{"formula": "trigonal LaHfSbO₆", "sg": "P312, no. 149", "case": "-1% isotropic strain within the (112̄0) plane", "xc": "HSE06 hybrid DFT", "theoretical band gap [eV]": 5.25}
{"formula": "HgMg2S3", "sg": "P3m1", "xc": "PET-OMat-S (machine-learned potential)", "polycrystalline shear modulus in the Voigt-Reuss-Hill approximation [GPa]": 18.01, "VRH Young's modulus [GPa]": 48.51, "elastic constant C11 [GPa]": 82.30, "elastic constant C12 [GPa]": 40.87, "elastic constant C13 [GPa]": 35.41, "elastic constant C33 [GPa]": 86.72}
{"formula": "monoclinic manganese phosphorus trisulfide", "sg": "C2/m, no. 12", "measured": "ordered moment 4.43 μB (monoclinic layered, antiferromagnetic, for Mn, neutron powder diffraction)", "xc": "r2SCAN+rVV10", "largest atomic spin magnetic moment [μ_B]": 4.375}
{"formula": "rhombohedral Y₂TeS", "sg": "R3m, no. 160", "xc": "DFT (PBEsol)", "volume per atom [Å^3/atom]": 24.0}
{"formula": "orthorhombic KNaCu₂S₂", "sg": "Pnnm, no. 58", "xc": "r2SCAN meta-GGA", "E_form [eV/atom]": -0.81}
{"formula": "rhombohedral NiCr₂TiO₆", "sg": "R3, no. 146", "xc": "HSE06 hybrid DFT", "magnetic moment per atom [μ_B/atom]": 0.40}
{"formula": "Au2MnGeSe4", "sg": "I-42m", "xc": "DFT (PBEsol)", "volume per atom [Å^3/atom]": 24.3}
{"formula": "U2NBiTe2", "sg": "P-4m2", "xc": "rVV10", "near-Fermi-level density of states (DOS, window half-width ≈ 0.2 eV) [states/eV per atom]": 1.623, "spin polarization near the Fermi level [%]": 83.10, "largest atomic spin magnetic moment [μ_B]": 2.349}
{"formula": "orthorhombic Ag₅Si", "sg": "Amm2, no. 38", "xc": "rMS-RPBEl", "remark": "doubtful: it includes the strain energy of another functional's geometry", "E_form [eV/atom]": 0.12}
{"formula": "monoclinic AlVCl₄I₂", "sg": "C2/m, no. 12", "xc": "rVV10", "remark": "without LO-TO splitting", "ω_max(Γ) [cm^-1]": 387}
{"formula": "orthorhombic carbon dioxide", "sg": "Pbcn, no. 60", "xc": "MACE-MPA-0+D3(BJ) (machine-learned potential)", "energy relative to the Pa3̄ phase [meV/atom]": 8.52}
{"formula": "hexagonal MnPdP", "sg": "P6̄2m, no. 189", "xc": "r2SCAN meta-GGA", "remark": "not the ground state", "volume per atom [Å^3/atom]": 14.6}
{"formula": "orthorhombic Y₃GaO₆", "sg": "Cmc2₁, no. 36", "case": "+2.4% uniaxial strain parallel to [100]", "measured": "unstrained Y3GaO6 (Cmc21): band gap 5.49 eV (powder, UV-visible absorption)", "xc": "DD-r2SCANH", "theoretical band gap [eV]": 6.29}
{"formula": "tetragonal ZrNi₂Si₃", "sg": "I4/mmm, no. 139", "xc": "MACE-MPA-0 (machine-learned potential)", "remark": "without LO-TO splitting", "ω_max(Γ) [cm^-1]": 432}
{"formula": "4H-silver", "sg": "P6₃/mmc, no. 194", "case": "-1% uniaxial strain parallel to [112̄0]", "xc": "OFR2", "near-Fermi-level density of states (DOS, window half-width ≈ 0.2 eV) [states/eV per atom]": 0.270, "average vF [10⁵ m/s]": 13.83, "energy relative to the unstrained structure [meV/atom]": 0.371, "tension-positive uniaxial stress [GPa]": -1.020}
{"formula": "orthorhombic SrV₂O₅", "sg": "Pmmn, no. 59", "xc": "r2SCAN meta-GGA", "polycrystalline shear modulus in the Voigt-Reuss-Hill approximation [GPa]": 45.76, "VRH Young's modulus [GPa]": 113.1, "largest atomic spin magnetic moment [μ_B]": 0.766, "Hill-averaged Poisson ratio": 0.235, "longitudinal wave velocity of the polycrystalline aggregate [km s⁻¹]": 5.604, "polycrystalline transverse sound velocity [km s⁻¹]": 3.297}